Calculated properties

Mn2SrBaO5 (Pmc21), ISPIN = 1 by PBEsol (remark: doubtful: it includes the strain energy of another functional's geometry) -> E − EFM (FM-initialized reference) 1412 meV per Mn atom
TiO2 (P6222), +3% shear, axes [1-100] and [11-20] by PBEsol -> elastic strain energy 1.066 meV atom⁻¹, stress in shear 0.584 GPa
CdPbSSe (P4/mmm) by PET-OMat-S (machine-learned potential) -> atomic volume 25.6 Å³/atom
marcasite-type FeSe2 (Pnnm) by PBE -> atomic volume 16.7 Å³/atom [expt.: volume = 16.48 Å³/atom (50 K, diffraction)]